DFT results

| Crystal | Space group | System | Method | Remark | Mean atomic volume [Å^3/atom] | lab value |
|---|---|---|---|---|---|---|
| GeCSn6 | Cmm2 | - | PET-MAD-S 1.6 (machine-learned potential) | - | 29.8 | - |
| NbHf2Ge2 | P4/mbm | - | DFT-r2SCAN | - | 18.0 | - |
| Sr2ZrTiO6 | Fm-3m | - | DFT-r2SCAN | - | 13.0 | - |
| Co4PdPt3 | P4mm | - | PET-OMat-S (machine-learned potential) | - | 13.4 | - |
| ordered Hf0.5Zr1.5SnAs | P3m1 | - | r2SCAN+SOC | - | 22.2 | - |
| LiRh7 | Fm-3m | - | HSE12s | - | 13.1 | - |
| CuCo3TiTa | R3m | - | DFT-PBEsol | - | 12.2 | - |
| C8H6N2O2S4 | P-1 | - | rVV10 | - | 12.2 | volume 12.81 Å³/atom (298 K, diffraction) |
| C2N2S | Pbca | - | CHGNet 0.3.0+D3(BJ) (machine-learned potential) | doubtful: it relaxed to a cell whose proportions differ from the given one's by over 8% | 17.2 | volume 18.88 Å³/atom (diffraction) |
| rock-salt KBr | Fm-3m | +3% uniaxial strain along [111] | DFT-r2SCAN | - | 36.0 | unstrained KBr (Fm-3m): volume 35.94 Å³/atom (diffraction) |
| La2SbSe | Imma | - | DFT-r2SCAN | - | 31.9 | - |
| Pt5Rh | Cmmm | - | HSEsol | - | 14.5 | - |